With PBEsol, we obtain for B6N5P [R3] a mean electron effective mass of 0.41 m_e.
Calculations on InLa [No. 221] (on the lattice of ThLa) with PBEsol yield an elastic constant C44 of 32.54 GPa, a Poisson's ratio (Hill average) of 0.291, a longitudinal speed of sound in a polycrystal of 3.121 km/s, a transverse speed of sound in a polycrystal of 1.695 km/s and an elastic Debye temperature of 177.7 K.
With PBE, we obtain for monoclinic HfO2 [P21/c] (-1.5% biaxial strain in the (100) plane) a strain normal to the (100) plane of 1.106 %.
With PBEsol, we obtain for L21 Ni2MnSn a volume of 13.2 Å³/atom. As measured, it has a volume of 13.85 Å³/atom (diffraction).
With RPBE, we obtain for ScGaO3 [No. 161] (remark: doubtful: it includes the strain energy of another functional's geometry) a formation energy of -2.45 eV/atom.
With PBEsol, we obtain for ZrWC [No. 46] a density of 12.20 g/cm³, a mean distance to the nearest neighbour of 2.391 Å, a lattice constant a of 5.137 Å, a lattice constant b of 5.530 Å, a lattice constant c of 5.500 Å and a mean distance from the C site to its 10 nearest neighbours of 2.438 Å.
With PBEsol, we obtain for Ti2Al3C4 [No. 194] a volume of 10.6 Å³/atom.
With LDA, we obtain for MgCd2STe2 [No. 44] a volume of 28.9 Å³/atom.